First-principles data

Formula	Space group	System	Method	Remark	Result	observed
monoclinic Cu2GeS3	-	[001]–[010] shear strain: +2.25%	HSE06	-	theoretical band gap 1.4 eV	unstrained Cu2GeS3 (Cc): band gap 1.65 eV (powder, 295 K, quantum-efficiency edge)
Al3CuNi3	R3m, rhombohedral	-	PBEsol+DMFT	-	largest lasting moment of a d shell in the paramagnet 0.347 μB; largest instantaneous moment of a d shell 1.033 μB; mass enhancement of the quasiparticles 1.707	-
C6H4BCl3N2Te	C2/m, monoclinic	-	r2SCAN+D3(BJ)+SOC	-	mean electron mass 1.99 electron masses	-
AsBi6PSc8	Immm, orthorhombic	-	PBEsol	-	volume 24 Å³ per atom	-
CsKMgPb	Amm2	-	PBEsol+D3	doubtful: it includes the strain energy of another functional's geometry	energy of formation -0.1 eV per atom	-
Sr2CoO3H	Immm	-	PBEsol	-	bulk modulus 126 GPa	-
SSe5Si5	Cm, monoclinic	-	PBEsol	-	energy of formation -0.1 eV per atom	-
C7H7IN2S	P-1, triclinic	external pressure of 2 GPa	LDA	-	hole mass (harmonic mean over directions) 1.982 m_e	-
Mo5S6	P-31c, trigonal	-	HSE06	-	theoretical band gap 0.0 eV	-
Li3N	P6/mmm, hexagonal	under biaxial strain of +2% in the (0001) plane	GW (G0W0@PBE)	-	theoretical band gap 1.7 eV	unstrained Li3N (P6/mmm): band gap 2.2 eV (300 K)
B3FMg5O9	Cm, monoclinic	-	r²SCAN	-	volume 10 Å³ per atom	-
O6V2Zn	C2/m, monoclinic	lattice fixed to that of CdV2O6	PBEsol	without LO-TO splitting	top optical phonon 915 cm⁻¹	unstrained O6V2Zn (C2/m): highest zone-centre phonon 914 cm⁻¹ (powder, Raman)